Simulation summary

r2SCAN with independent particles and HSE06's gap, at long wavelengths run on Ba4ZrO6 (R-3c) finished: zero-frequency birefringence at the independent-particle level = 0.033, long-wavelength refractive index (IPA) = 1.97
DFT (PBEsol) run on orthorhombic V2H (1 1 0) (C222) finished: surface energy σ = 2.53 J/m^2
r2SCAN+rVV10 run on BaSr3SnSeS4 (P1) finished: modulus of elasticity in shear = 27 GPa, elastic modulus (E) = 67 GPa
r2SCAN meta-GGA run on cubic Na4Ca(CN2)3 (1 0 0) (Im-3m) finished: surface energy σ = 0.72 J/m^2
Meep, on r2SCAN run on trigonal MnIr2Al3 (P-3m1), gap: HSE06 finished: best focus (BF) difference between two pitches on the photomask = 6.1 nm, contrast for dense lines and spaces on the mask = 99.0 %
r2SCAN meta-GGA run on rhombohedral BaCaPCl (0001) (R3m) finished: surface energy σ = 0.38 J/m^2
r2SCAN meta-GGA run on monoclinic Re4Os4Ge3Si10 (2 1 -1) (C2/c) finished: surface energy σ = 2.11 J/m^2
r2SCAN+rVV10 run on cubic TlLa6Te8 (Fm-3m) finished: mean atomic volume = 35.9 Å^3/atom
r2SCAN meta-GGA run on trigonal Ca3N (P-3m1) finished: r2SCAN electron-phonon resistivity at room temperature in the lowest-resistivity direction = 5.77 μΩ cm, resistivity ratio of the least conductive to the most conductive direction at the r2SCAN level = 53.78, ρph(77 K) from Ziman's formula with r2SCAN = 1.17 μΩ cm, r2SCAN relative temperature coefficient of the electron-phonon resistivity, d(ln ρ)/dT, at room temperature = 0.379 % per K, τ_Drude (300 K, r2SCAN) = 80.9 fs, r2SCAN plasma frequency = 2.66 eV
r2SCAN+rVV10 run on trigonal TlAs2O6 (P-31m) finished: mean atomic volume = 12.1 Å^3/atom
HSE06 hybrid DFT run on tetragonal GeSiS4 (I-4) finished: mean atomic volume = 23.6 Å^3/atom
r2SCAN+rVV10 run on cubic Ag9MgAl7Se16 (P-43n) finished: modulus of elasticity in shear = 16 GPa, elastic modulus (E) = 43 GPa
DFT (PBEsol) run on cubic DyPdAgZn (3 3 1) (F-43m) finished: surface energy σ = 1.14 J/m^2
r2SCAN meta-GGA run on rhombohedral Ba3Ag2 (R-3) finished: width of the transparency window above the lowest plasmon = 0.00 eV, energy width of the hyperbolic regime = 0.00 eV, chroma C* = 3, L* = 77, a* value = 3, b* value = -1
HSE06 hybrid DFT run on monoclinic In5Ta5O4(CN2)F20 (Cm) finished: formation enthalpy = -2.63 eV atom⁻¹
r2SCAN meta-GGA run on orthorhombic MgTi2N3 (1 3 0) (Immm) finished: surface energy σ = 1.34 J/m^2
HSE06+D3 run on YInO3 (R-3) finished: magnetic moment per atom = 0.00 μ_B/atom
HSE06 with spin-orbit coupling run on orthorhombic Ag2BiHg2Al4SbTe6 (Pmm2) finished: difference between the minimum direct gap and the fundamental gap (HSE06+SOC) = 0.00 eV
r2SCAN meta-GGA run on orthorhombic BeSiN2 (Pna21), (120) surface finished: surface energy σ = 2.52 J/m^2
r2SCAN meta-GGA run on Ag2InGaTe2Se2 (C2), (10-1) surface finished: surface energy σ = 0.30 J/m^2
r2SCAN meta-GGA run on NiGe (P6/mmm), (0001) surface, no spin finished: E_vac − EF = 4.85 eV
G0W0 with spin-orbit coupling run on orthorhombic TaSbO4 (Pna21) finished: calculated band gap Eg = 4.65 eV [experiment: band gap 3.7 eV (powder, diffuse reflectance)]
r2SCAN meta-GGA run on cubic Ni2BeAl (1 1 0) (Fm-3m), spin-restricted finished: E_vac − EF = 4.95 eV
r2SCAN meta-GGA run on tetragonal FeNi9 (P4/m) finished: magnetic moment per atom = 0.94 μ_B/atom [experiment: Fe0.1Ni0.9 (alloy, Fm-3m): saturation moment per atom 0.81 μB (magnetisation)]